monoclinic TiSi4C5 (space group Cm) | HSE06 hybrid DFT | formation energy: 0.57 eV/atom
monoclinic K2H2S (space group C2/c) | PET-MAD-S 1.6 (machine-learned potential) | formation energy: -0.76 eV/atom
In6P5As (space group C222) | PET-MAD-S 1.6 (machine-learned potential) | formation energy: -0.37 eV/atom
Ga8NP7 (space group P-4m2) | optB88-vdW (remark: doubtful: it includes the strain energy of another functional's geometry) | formation energy: -0.37 eV/atom
monoclinic AlB3P3As (space group Pm) | SG4 | formation energy: -0.12 eV/atom
orthorhombic Ag2TiSe3 (space group Imm2) | MS-B86bl | formation energy: -0.47 eV/atom
rhombohedral ordered Mg0.2Zn0.8S0.2Se0.8 (space group R3m) | vdW-DF2 | formation energy: -0.92 eV/atom
trigonal MgBeZnSe3 (space group P3m1) | GGA-PBEsol | formation energy: -0.83 eV/atom
Sr4As2HBr (space group R-3m) | rSCAN | formation energy: -1.42 eV/atom
orthorhombic Sr2Ni3 (space group Immm) | PET-OMat-S (machine-learned potential) | formation energy: -0.01 eV/atom
CsAuHgTe2 (space group Cmme) | r2SCAN+rVV10 | formation energy: -0.54 eV/atom
chalcopyrite cadmium silicon diarsenide (space group I-42d) | DFT-LDA | formation energy: -0.10 eV/atom [observed: formation enthalpy = -74.5 kJ/mol]
B-diniobium pentoxide | GGA-PBEsol | formation energy: -2.71 eV/atom [observed: Nb2O5 (phase not stated): formation enthalpy = -463.2 kcal/mol (298 K)]
monoclinic SnGe6C (space group Pm) | HSE06 hybrid DFT | formation energy: 0.36 eV/atom
tetragonal Pb4CdS3Se2 (space group I4mm) | vdW-DF-cx | formation energy: -0.69 eV/atom
tetragonal CsIn4Cl5 (space group I4/m) | r2SCAN meta-GGA | formation energy: -1.17 eV/atom
orthorhombic Y2Ir2Zn (space group Immm) | OFR2 (remark: doubtful: it includes the strain energy of another functional's geometry) | formation energy: -0.81 eV/atom
Hf3SiC (space group Pm-3m) | DFT-LDA | formation energy: -0.46 eV/atom
monoclinic SrAl4S7 (space group C2/c) | r2SCAN+rVV10 | formation energy: -1.53 eV/atom
hexagonal ScZn2 (space group P6/mmm) | HSE06 hybrid DFT (remark: doubtful: it includes the strain energy of another functional's geometry) | formation energy: -0.37 eV/atom
cubic LiIrGa2 (space group Fm-3m) | r2SCAN meta-GGA | formation energy: -0.53 eV/atom
rhombohedral YCuSe2 (space group R-3m) | GGA-PBEsol | formation energy: -1.06 eV/atom
monoclinic ordered Mg0.5Hg0.5Te (space group C2/m) | GGA-PBEsol | formation energy: -0.38 eV/atom
orthorhombic Cu2ZnSnS2Se2 (space group Fmm2) | PET-MAD-S 1.6 (machine-learned potential) | formation energy: -0.53 eV/atom
tetragonal Sc3NiZn2 (space group P4/mmm) | r2SCAN meta-GGA | formation energy: -0.44 eV/atom
tetragonal ordered CdSe0.125Te0.875 (space group P-42m) | GGA-PBEsol | formation energy: -0.40 eV/atom
monoclinic ordered K2Se0.5S2.5 (space group Cm) | r2SCAN+D4 (remark: doubtful: it includes the strain energy of another functional's geometry) | formation energy: -1.01 eV/atom
orthorhombic barium monosilicide (space group Cmcm) | RPA@r2SCAN | formation energy: -0.49 eV/atom [observed: formation enthalpy = -100.2 kJ/mol (powder, Knudsen effusion vapour pressures)]
Ag2ZnSiSe3S (space group Pmn21) | r2SCAN meta-GGA | formation energy: -0.50 eV/atom
monoclinic PbN3Cl (space group P2_1/m) | WC (remark: doubtful: it includes the strain energy of another functional's geometry) | formation energy: -0.09 eV/atom
orthorhombic MgZn2S2Te (space group Imm2) | BEEF-vdW | formation energy: -0.86 eV/atom
rhombohedral ordered In0.25Ga0.75N (space group R3m) | PBEsol+D3(BJ) (remark: doubtful: it includes the strain energy of another functional's geometry) | formation energy: -0.48 eV/atom